Simulation summary

V6W2Al [C2/m] was studied in r²SCAN, where its mean Bader atomic volume of vanadium equals 12.0 Å3, its mean Bader atomic volume of tungsten equals 21.5 Å3 and its mean Bader atomic volume of aluminum equals 11.7 Å3.
Within r²SCAN, Y16Ru5In14 [P2/m] is found to have a cell volume per atom of 24.7 A^3/atom.
Within r²SCAN, MgZn2-type NdOs2 is found to have a heat of formation of -0.13 eV per atom.
Within HSE, Mg2MnSnO6 [R3] is found to have a theoretical band gap Eg of 3.38 eV.
Sr2MnF6 [P42/mnm] was studied in r2SCAN+U, where its average Bader charge of Sr equals 1.72 e, its average Bader charge of Mn equals 1.66 e and its average Bader charge of F equals -0.85 e.
Within r²SCAN, ThAu2In [Fm-3m] (remark: metallic, and in good metals electrons carry most of the heat) is found to have a bulk/shear modulus ratio of 5.18, a compressional wave velocity of 3.21 km s⁻¹, a S-wave velocity VS of 1.26 km s⁻¹, an average sound velocity of 1.43 km s⁻¹, a θD of 150 K and a minimum lattice thermal conductivity of 0.40 W/m-K.
Within r²SCAN, V5Mn4Co [P4/mmm] is found to have a net magnetization of 0.11 μB per atom.
TmMgSn [I4/mmm] was studied in r²SCAN, where its resistivity–mean free path product along the worst axis equals 54.9 ×10⁻¹⁶ Ω m².
Ca2(CN2)Cl2 [C2/m] was studied in HSE, where its theoretical direct band gap equals 6.13 eV and its theoretical band gap including spin-orbit coupling equals 6.00 eV.
Y2PdSn [P21/m] was studied in r²SCAN, where its cell volume per atom equals 25.3 A^3/atom.
CoMoTeO6 [P21212] was studied in r2SCAN+U+rVV10, where its largest magnetic moment from the spin density integrated over an atomic sphere equals 2.61 μB, its splitting between spin-up and spin-down bands averaged over the top 1 eV of filled states equals 0.028 eV, its average spin splitting within 1 eV above the conduction band minimum equals 0.015 eV and its energy of the lowest competing magnetic order relative to the lowest altermagnetic order equals 0.0 meV per magnetic atom. Measurements on it find an ordered moment of 3.59 μB (for Co, 2 K, powder neutron diffraction).
HfCuSn2 [P4/nmm] was studied in r²SCAN, where its optical absorption per unit volume of a small spherical particle in water between 400 and 700 nm equals 11 μm²/μm³ and its optical absorption per unit volume of a small spherical particle in water between 700 and 1350 nm equals 5.2 μm²/μm³.